DFT results

Within SCAN, In2TeS [Ima2] is found to have a calculated lowest direct band-gap energy E_dir of 0.178 eV.
ScAuSTe [Pmm2] was studied in DFT (PBEsol), where its calculated density equals 7.521 g/cm^3, its nearest-neighbor distance averaged over all atoms equals 2.541 angstrom, its unit-cell parameter a equals 4.113 angstrom, its unit cell dimension b equals 4.620 angstrom, its c-axis length equals 4.666 angstrom and its average of the 2 shortest interatomic distances from the Au site equals 2.510 angstrom.
Within PET-OMat-S (machine-learned potential), WRuIr2O8 [Cmmm] is found to have a K0 of 252 GPa.
Within WC, lanthanum hexaboride [Pm-3m] (at 6 GPa) is found to have a DOS within ~0.2 eV of EF of 0.124 states/eV per atom.
Within DFT (PBE), CoNiCuIn [F-43m] is found to have a DOS within ~0.2 eV of EF of 1.399 states/eV per atom, an avg. Fermi velocity vF of 2.141 10⁵ m/s, a spin polarization near the Fermi level of -66.79 % and a maximum site-projected spin moment of 1.046 Bohr magnetons.
orthorhombic Ti3Sn (+2% biaxial strain in the (010) plane, other dimensions held) was studied in MACE-MPA-0 (machine-learned potential), where its E_strained − E_unstrained equals 10.59 meV/atom and its average in-plane stress (σxx + σyy)/2 (tensile > 0) equals 4.388 GPa.
Within MACE-MPA-0+D3(BJ) (machine-learned potential), LiAuRe2O8 [I-4] is found to have a ΔHf of -1.54 eV atom⁻¹.
Within DFT (PBE), YIn2N3 [P-3m1] is found to have a cell volume per atom of 13.6 Å³/atom.
germanium telluride [P6_3/mmc] was studied in HSE06@PBE, where its calculated lowest direct band-gap energy E_dir equals 0.552 eV.
Within DFT (r2SCAN), SnGe3Te4 [Cmmm] (remark: doubtful: it includes the strain energy of another functional's geometry) is found to have a ΔHf of -0.06 eV atom⁻¹.
Within DFT (r2SCAN), Y2ScBN4 [P2/m] is found to have a cell volume per atom of 12.3 Å³/atom.
HfZr2O6 [Immm] (at 7.5 GPa) was studied in DFT-LDA, where its unit-cell parameter a equals 3.518 angstrom, its unit cell dimension b equals 4.975 angstrom, its c-axis length equals 10.55 angstrom, its calculated density equals 8.218 g/cm^3, its nearest-neighbor distance averaged over all atoms equals 2.146 angstrom and its distance from hafnium to the closest atom in its first coordination shell equals 2.142 angstrom.
Within PBE+D3(BJ), PbZnSiS4 [R3m] (at 3 GPa) is found to have a cell volume per atom of 20.5 Å³/atom.
cuprous oxide [Pn-3m] (+2.4% biaxial strain in the (110) plane) was studied in PET-MAD-S 1.6 (machine-learned potential), where its cell volume per atom equals 12.8 Å³/atom. When unstrained Cu2O (Pn-3m) is measured, the volume is 12.96 Å³/atom (diffraction).
Within DFT-LDA, 2H delafossite copper gallium oxide (-0.5% biaxial strain in the (11-20) plane) (remark: doubtful) is found to have a hole effective mass (harmonic mean over directions) of 3.140 m_0.
potassium disilicate [I4_1/a] (-1% biaxial strain in the (110) plane) was studied in DFT (PBEsol), where its me* equals 0.52 m_0.
Within SevenNet-l3i5 (machine-learned potential), HfSiC2 [P3m1] is found to have a ΔHf of -0.11 eV atom⁻¹.
SrCaZr2O6 [Imm2] (at 5 GPa) was studied in DFT (PBE), where its cell volume per atom equals 13.5 Å³/atom.
Cu2HgSnSe4 [I-4] (+1% biaxial strain in the (001) plane) was studied in DFT (PBE), where its calculated VBM–CBM gap equals 0.00 eV. Measurements on unstrained Cu2HgSnSe4 (tetragonal, I-42m) find a band gap of 0.17 eV.
CdZnS2 [Cm] (+0.5% uniaxial strain along [001]) was studied in DFT-LDA, where its hole effective mass (harmonic mean over directions) equals 0.329 m_0, its E_strained − E_unstrained equals 0.124 meV/atom and its axial stress under uniaxial loading (tensile positive) equals 0.371 GPa.
MnCoOS [Cm] (-1% uniaxial strain along [010]) was studied in DFT (PBE), where its unit-cell parameter a equals 5.966 angstrom, its unit cell dimension b equals 3.260 angstrom, its c-axis length equals 5.636 angstrom, its calculated density equals 4.934 g/cm^3, its nearest-neighbor distance averaged over all atoms equals 2.007 angstrom and its distance from manganese to the closest atom in its first coordination shell equals 1.995 angstrom.
Re2Al [I4/mmm] (on the lattice of Au2Al) was studied in DFT (PBE), where its DOS within ~0.2 eV of EF equals 0.605 states/eV per atom and its avg. Fermi velocity vF equals 4.822 10⁵ m/s.
In2Al3P2As3 [R3m] (at 8 GPa) was studied in DFT (r2SCAN), where its calculated lowest direct band-gap energy E_dir equals 1.746 eV.
Within DFT (PBEsol), Pt5PdGe2Si [Amm2] is found to have a DOS within ~0.2 eV of EF of 0.212 states/eV per atom.